First-principles data

r2SCAN run on wurtzite CdO finished: volume = 16.5 Å³/atom [experiment: CdO (Fm-3m): volume 12.94 Å³/atom (diffraction)]
MACE-MPA-0 (machine-learned potential) run on orthorhombic PtCo3Ge2Si2 (space group No. 38) finished: E_f = -0.27 eV per atom
PBE+U run on orthorhombic Mg3CoSi2O8 (space group No. 74) finished: E_f = -2.92 eV per atom
PBEsol run on rhombohedral Y3Au4 (space group No. 148) finished: E_f = -0.88 eV per atom
PBEsol run on cubic perovskite CsCaF3 (space group Pm-3m) finished: volume = 18.2 Å³/atom
PBEsol run on trigonal NiCuIn (space group No. 156) finished: density of states within about 0.2 eV of the Fermi energy = 0.456 states/eV per atom
HSE06 run on tetragonal SnSi3 (space group No. 115), +2% biaxial strain in the (110) plane finished: calculated band gap = 0.60 eV
SevenNet-0 (machine-learned potential) run on Sr2CrHfO6 (space group Fm-3m) finished: elastic stiffness c11 = -24.79 GPa, elastic stiffness c12 = 237.6 GPa, elastic stiffness c44 = 65.89 GPa